α-quartz silica [P3₂21], (0001) in-plane biaxial strain of +2%, no out-of-plane cell relaxation by WC → E(ε) − E(0) 2.197 meV atom⁻¹, direction-averaged in-plane stress σip (positive for tension) 1.382 GPa
wurtzite zinc selenide, +3% biaxial strain parallel to (0001) by PET-MAD-S 1.6 (machine-learned potential) → V/N 24 Å³/atom; vs measured: unstrained ZnSe (P63mc): volume 22.39 Å³/atom (diffraction)
aluminum diboride (AlB₂) [P6/mmm] by PET-OMAD-S (machine-learned potential) → V/N 8 Å³/atom
CoNiAl₂ [P2/m], (010) in-plane biaxial strain of +1.5%, no out-of-plane cell relaxation by DFT (PBEsol) → density of states within about 0.2 eV of the Fermi energy 0.721 states/eV per atom, Fermi velocity averaged over the Fermi surface 3.291 10⁵ m/s, spin polarisation of the electronic states near the Fermi level -37.89 %, largest local spin magnetic moment μ_spin 0.718 μB, E(ε) − E(0) 6.067 meV atom⁻¹, direction-averaged in-plane stress σip (positive for tension) 5.266 GPa
HgO [P3221], +1.5% uniaxial strain along [1-100] by r²SCAN+D3(BJ)-ATM → ε(0) 10; vs measured: unstrained HgO (Pnma): static permittivity 9.4 (298 K, yellow form, at 100 kHz)
wurtzite zinc sulfide, under uniaxial strain of +2.4% in the [11-20] direction by Stillinger-Weber (force field) (remark: without LO-TO splitting) → highest optical phonon frequency at Γ 470 1/cm; vs measured: unstrained ZnS (F-43m): highest zone-centre phonon 278 cm⁻¹ (at 16 K, by Raman scattering)
SrHg2 [P6/mmm] by DFT (r2SCAN) → C33 36.07 GPa, C44 13.17 GPa, Voigt-Reuss-Hill Poisson ratio ν_VRH 0.315, longitudinal wave speed cL in a polycrystal 2.477 km/s, transverse sound velocity vt of the polycrystalline aggregate 1.288 km/s, θD^el 139.9 K
In2AlGaS6 [Cm] by MACE-MPA-0+D3(BJ) (machine-learned potential) → softest optical mode frequency at q = 0 (negative if unstable) 41.43 1/cm